Calculated properties

With MACE-MPA-0 (machine-learned potential), we obtain for Ni3AuCu2Sb2 in Amm2 a lowest ω$_{opt}$(Γ) (< 0 if imaginary) of 58.05 cm⁻¹.

With DFT-HSE06, we obtain for MgCd3Zn2S6 in Cm a V/N of 23.1 Å³ per atom.

Calculations on Ga4Al2N5Sb in Cm with DFT-HSE06 yield a calculated electronic band gap of 0.00 eV.

With DFT-HSE06, we obtain for monoclinic Ca$_2$RuAg$_3$O$_6$ in C2/m a calculated electronic band gap of 1.52 eV.

Calculations on orthorhombic Mo$_3$C$_2$ in Cmcm (lattice fixed to that of Fe$_3$C$_2$) with DFT-r2SCAN yield a Θ$_D$ (elastic) of 809.2 K.

With AM05+SOC, we obtain for rhombohedral Hf$_2$VS$_6$ in R$\bar{3}$ (remark: doubtful) an electronic DOS in a window of about ±0.2 eV centered on the Fermi energy of 0.508 states/eV per atom.

Calculations on Ga6AsSb5 in C222 with DFT-HSE06 yield a calculated minimum direct band gap of 0.715 eV.

Calculations on monoclinic Y$_4$Co$_4$InGa in C2 (spin-restricted) with DFT-r2SCAN yield a lattice parameter along the a axis of 9.467 Å, a length of lattice vector b of 5.391 Å, a c lattice constant of 7.684 Å, a density of 6.792 g cm⁻³ and a mean nearest-neighbour distance of 2.544 Å.

Calculations on rhombohedral Al$_7$PAs$_2$Sb$_4$ in R3m with DFT-HSE06 yield a calculated electronic band gap of 1.04 eV.

Calculations on triclinic C$_8$H$_6$N$_2$O$_2$S$_4$ in P$\bar{1}$ (under 2 GPa pressure) with HSE06+D3 yield a lattice parameter along the a axis of 4.611 Å, a length of lattice vector b of 5.358 Å, a c lattice constant of 10.20 Å, a density of 1.945 g cm⁻³, a mean nearest-neighbour distance of 1.290 Å and a shortest bond length from S to its first coordination sphere of 1.627 Å. Measurements on C8H6N2O2S4 (P-1) find a = 4.733, b = 5.627, c = 10.879 Å (single crystal, 298 K, single-crystal X-ray diffraction, on the paper's own axes).

With DFT-r2SCAN, we obtain for hexagonal BaHSeI in P6$_3$mc (lattice fixed to that of BaHSI) a bulk modulus K of 21 GPa.

Calculations on UPt4Cd in F-43m with WC (remark: not the ground state) yield a total magnetic moment per atom of 0.26 μB/atom.

Calculations on monoclinic CrFe$_3$N$_4$ in Pc with MACE-MPA-0 (machine-learned potential) yield a bulk modulus K of 96 GPa.

Calculations on C48H26N20 in P-1 (at 4.5 GPa) with rVV10 yield a longest N–X distance (X = first-shell neighbor) of 1.379 Å and a ΔV/V$_0$ of -15.27 %.

Calculations on monoclinic Na$_2$BiFeO$_4$ in P2/m with DFT-PBEsol (remark: doubtful) yield an effective mass of electrons of 3.12 m_0.

Calculations on monoclinic In$_2$MnZr$_2$S$_6$ in C2/m with MACE-MPA-0 (machine-learned potential) yield a formation energy of -1.02 eV per atom.